Computed values

When CaLi (space group Pm-3m) is calculated with MS2, the V/N is 31.3 Å^3/atom.

When YPt (space group Cmcm) is calculated with SevenNet-l3i5 (machine-learned potential), the lowest optical-branch frequency at the BZ center (negative for an imaginary mode) is 60.33 1/cm.

When rhombohedral CaGa2As2 (space group R-3m) is calculated with DFT (r2SCAN) (remark: without LO-TO splitting), the highest-frequency Γ mode without LO–TO splitting is 283 1/cm.

We ran DFT-PBEsol on orthorhombic Ba5SSe4 (space group Immm) (+2.4% uniaxial strain along [010]) and found that its calculated electronic band gap is 1.86 eV.

When monoclinic CdInGaSe2Te2 (space group C2) (at 1 GPa) is calculated with DFT (r2SCAN), the ε(0) is 10.7.

We ran r2SCAN+rVV10 on cubic NaMoAl2F6 (space group Fm-3m) (on the lattice of NaMoTl2F6) and found that its largest local spin magnetic moment μ_spin is 1.952 Bohr magnetons.

When orthorhombic Ba2MgCd3Ge4 (space group C222) (-0.5% biaxial strain in the (001) plane) is calculated with DFT-PBEsol, the lowest optical-branch frequency at the BZ center (negative for an imaginary mode) is 32.12 1/cm.

We ran DFT (r2SCAN) on tetragonal MgHgGe2As4 (space group I-4) (+2.4% uniaxial strain along [001], other dimensions held) and found that its lowest optical-branch frequency at the BZ center (negative for an imaginary mode) is 43.73 1/cm.

We ran MS1 on Cr3Si-type Nb3Rh (+1% biaxial strain in the (111) plane) and found that its density of states N(E) averaged over approximately E_F ± 0.2 eV is 0.679 states/eV per atom, its total energy per atom referenced to zero strain is 2.728 meV/atom and its mean in-plane normal stress in the tension-positive convention is 2.872 GPa.

When rhombohedral Pb3Nb2O8 (space group R-3m) is calculated with DFT-PBEsol, the direction-averaged hole mass m_h (harmonic mean) is 0.870 m₀.

When monoclinic MgZnCd2Se4 (space group Cm) is calculated with DFT (r2SCAN), the density is 4.928 g/cm^3, the average nearest-neighbor distance is 2.534 Å, the a-axis length is 14.00 Å, the b lattice parameter is 4.209 Å, the lattice parameter c is 7.322 Å and the conventional unit cell angle β is 99.87 °.

We ran DFT (r2SCAN) on zinc-blende GaSb (space group F-43m) (+1.2% shear strain between [001] and [110]) (remark: without LO-TO splitting) and found that its highest-frequency Γ mode without LO–TO splitting is 225 1/cm. Experimentally, GaSb (F-43m) has a highest zone-centre phonon of 226 cm⁻¹ (by Raman scattering, on a bulk sample).

We ran LDA (VWN) on hexagonal HfTiAl6 (space group P-6m2) and found that its density of states N(E) averaged over approximately E_F ± 0.2 eV is 0.587 states/eV per atom.

We ran PET-OMat-S (machine-learned potential) on cubic Y3LuNi4Sb4 (space group P-43m) and found that its V/N is 21.1 Å^3/atom.

When triclinic AgGaCl3Br (space group P1) (+2% uniaxial strain along [100], other dimensions held) is calculated with HISS, the calculated electronic band gap is 5.40 eV.

We ran DFT (r2SCAN) on rhombohedral Zn2HfTiO6 (space group R3) and found that its lowest optical-branch frequency at the BZ center (negative for an imaginary mode) is 102.3 1/cm.